[PBEsol] tetragonal BaZnO₂ [No. 129]: volume = 14.8 Å³ per atom; vs experiment: BaZnO2 (P3121): volume 17.00 Å³/atom (diffraction)
[PBEsol] In4N3P [Cm]: energy relative to the Pm order = -0.999 meV/atom
[HSE06] tetragonal ordered Mg₀.₂₅Cd₀.₇₅Te [No. 121], +0.75% biaxial strain parallel to (110): lattice constant a = 6.538 Å, lattice constant c = 13.18 Å, density = 5.143 g/cm³, mean distance to the nearest neighbour = 2.820 Å, shortest distance from Cd to its first shell of neighbours = 2.846 Å, longest distance from Cd to its first shell of neighbours = 2.854 Å
[HSE06] cubic Mg₄Ir₈Al₃Si [No. 221] (remark: doubtful): density of states within about 0.4 eV of the Fermi level = 0.192 states/eV per atom